DFT results

| Compound | Space group | System | experiment | Functional | Remark | Result |
|---|---|---|---|---|---|---|
| rhombohedral InSbSTe2 | R3m | As substitutional on Te (6-fold site), substitution level 1/14 | - | PBE+D3(BJ) | - | energy of substitution 0.77 eV |
| orthorhombic dicesium trisulfide | Cmc21 | (100)-oriented surface, film 15.1 angstroms in thickness | - | GGA-PBE | doubtful: it includes the strain energy of another functional's geometry | surface energy 0.18 J/m2 |
| GaInSeTe | - | 2D form | - | GGA-PBEsol | doubtful | VBM depth below vacuum 4.91 eV |
| orthorhombic AlCuRu2 | Pmn21 | (100)-oriented surface, film 6.5 angstroms in thickness | - | MACE-MPA-0 (machine-learned potential) | - | surface energy 1.68 J/m2 |
| trigonal AlGaInAs3 | P3m1 | (11-20)-oriented surface, film 6.2 angstroms in thickness | - | revTPSS | doubtful: it includes the strain energy of another functional's geometry | surface energy 0.60 J/m2 |
| stishovite (silica) | P42/mnm | (100)-oriented surface, film 6.4 angstroms in thickness | SiO2 (amorphous): electron affinity 0.9 eV (300 K, approximate) | optB88-vdW | - | CBM depth below vacuum 4.57 eV |
| orthorhombic tungsten ditelluride | Pmn21 | 2D form, 1-layer | - | GGA-PBE | - | mean density of states in a window of roughly ±0.2 eV centred on E_F 0.172 states/eV per atom |
| CdCl2-type nickel(II) iodide | R-3m | - | ordered moment 1.6 μB (for Ni, 4.2 K, neutron diffraction) | LDA (VWN) | not the ground state | maximum local spin moment 1.141 μ_B |
| AuAlGa | F-43m | (110) surface, 8.5 Å film | - | GGA-PBEsol | - | mean density of states in a window of roughly ±0.2 eV centred on E_F 0.445 states/eV per atom |
| monoclinic Mo3Nb2 | C2/m | (010)-oriented surface, film 13.5 angstroms in thickness | - | optB88-vdW | doubtful: it includes the strain energy of another functional's geometry | surface energy 2.77 J/m2 |
| NiAs-type platinum monobismuthide | P63/mmc | Sb substitutional on Bi, substitution level 1/16 | - | GGA-PBEsol | - | mean density of states in a window of roughly ±0.4 eV centred on E_F 0.464 states/eV per atom |
| hexagonal Y3SiF5 | P-62m | neutral F vacancy (2-fold site), supercell of 27 atoms | - | GGA-PBE | - | calculated E_gap (HOMO-LUMO) 0.000 eV |
| rhombohedral CaMgO2 | R-3m | (10-10)-oriented surface, film 5.5 angstroms in thickness | - | GGA-PBE | - | VBM depth below vacuum 4.08 eV |
| 2H-tin disulfide | P-3m1 | 2D form, 5 layers thick | SnS2 (P-3m1): band gap 2.27 eV (monolayer) | vdW-DF-cx | - | calculated band gap E_g 1.25 eV |
| hexagonal Zn2SrBaGe2 | P-6m2 | - | - | GGA-PBE | - | lattice constant a 4.388 angstrom; c 9.629 angstrom |
| Al5P3Sb2 | I-4m2 | (100) surface, 8.1 Å film | - | HSE06+D3(BJ) | - | calculated min. direct gap 1.620 eV |
| ZrSeS2 | - | vanadium substitutional on Zr (next to 4 S and 4 Se) in a sheet, substitution level 1/8 | - | r²SCAN | doubtful | CBM depth below vacuum 4.72 eV |
| hexagonal Ge3C | P63mc | neutral Ge vacancy (next to 1 C), supercell of 32 atoms | - | PBE+D3 | doubtful | mean density of states in a window of roughly ±0.4 eV centred on E_F 0.197 states/eV per atom |
| TiMo3C3N | P3m1 | - | - | AM05 | doubtful: it includes the strain energy of another functional's geometry | E_mix (ref. TiMo3N4 and TiMo3C4, both P-6m2) 11.87 meV/atom |
| monoclinic MoW2S3Se3 | Cm | 2D form, 1-layer | - | rev-vdW-DF2 | - | reciprocal of the direction-averaged inverse hole effective mass 0.506 m_0 |
| monoclinic GaAlIn2S2Te2 | C2 | - | - | GGA-PBE | - | ΔE_f -0.28 eV/atom |
| post-perovskite calcium iridate | - | Ta substitutional on Ir, substitution level 1/6 | - | GGA-PBEsol | doubtful | net magnetic moment of the simulation cell (spin only) 1.724 μ_B |
| monoclinic NbS2Cl2 | C2/m | 2D form, 2 layers thick | - | HSE | - | VBM depth below vacuum 6.17 eV |
| trinickel disulfide | - | (10-11)-oriented slab, around 12 Å in thickness | - | revPBE | - | calculated band gap E_g 0.00 eV |